Calculations on SnSeS (space group Pmn21) with r²SCAN+rVV10 yield a calculated direct band gap of 1.03 eV and a calculated SOC-corrected band gap of 0.90 eV. As measured, SnSeS (alloy, P-3m1) has a band gap of 1.59 eV (nanostructure, diffuse reflectance).
Calculations on rhombohedral Ti₃V₂W(PO₄)₆ (space group R3) with r²SCAN+U yield a calculated direct band gap of 0.96 eV and a calculated SOC-corrected band gap of 0.95 eV.
Calculations on tetragonal silver indium gallium sulfide (Ag₂InGaS₄) (space group I-4) with HSE06 yield a calculated direct band gap of 1.83 eV and a calculated SOC-corrected band gap of 1.82 eV.
Calculations on tetragonal Tl₂MnGeTe₄ (space group I-42m) with HSE06 yield a calculated direct band gap of 0.78 eV and a calculated SOC-corrected band gap of 0.65 eV.
Calculations on CaLaGaO4 (space group Pnma) with HSE06 yield a calculated direct band gap of 5.18 eV and a calculated SOC-corrected band gap of 5.14 eV.
Calculations on RaSe2F10 (space group C2/c) with r²SCAN+rVV10 yield a calculated direct band gap of 5.42 eV and a calculated SOC-corrected band gap of 5.26 eV.
With HSE06, we obtain for rhombohedral potassium cerium plutonium oxide (K₃Ce₃PuO₈) (space group R-3m) a calculated direct band gap of 1.97 eV.
Calculations on monoclinic HfNF (space group P2₁/c) with HSE06 yield a calculated direct band gap of 4.15 eV, a calculated SOC-corrected band gap of 3.68 eV and a calculated direct gap E_g,dir with spin-orbit coupling included of 4.13 eV.
With HSE06, we obtain for C10H4CuN5O2 (space group P-1) a calculated direct band gap of 1.92 eV and a calculated SOC-corrected band gap of 1.87 eV.
Calculations on monoclinic rubidium thallium plutonium chloride (Rb₂TlPuCl₆) (space group P2₁/c) with HSE06 yield a calculated direct band gap of 3.62 eV.
With HSE06, we obtain for cubic barium strontium telluride (BaSr₃Te₄) (space group Pm-3m) a calculated direct band gap of 2.39 eV, a calculated SOC-corrected band gap of 2.09 eV and a calculated direct gap E_g,dir with spin-orbit coupling included of 2.09 eV.
Calculations on monoclinic SrCr(PO₄)₂ (space group C2/m) with HSE06 yield a calculated direct band gap of 1.91 eV.
With HSE06, we obtain for trigonal potassium calcium ruthenium chloride (KCaRuCl₆) (space group P-31c) a calculated direct band gap of 2.20 eV.
With HSE06, we obtain for orthorhombic CsAg₂Br₂Cl (space group Cmcm) a calculated direct band gap of 3.52 eV and a calculated SOC-corrected band gap of 3.44 eV.
With r²SCAN, we obtain for monoclinic Na₂Si₃O₇·H₂O (space group P2₁/c) a calculated direct band gap of 5.31 eV.
With HSE06, we obtain for hexagonal CsPb(CO₃)F (space group P-6m2) a calculated direct band gap of 5.02 eV, a calculated SOC-corrected band gap of 3.98 eV and a calculated direct gap E_g,dir with spin-orbit coupling included of 3.98 eV. Measurements on it find a band gap of 4.1 eV (experimental value quoted from Tran et al. 2014).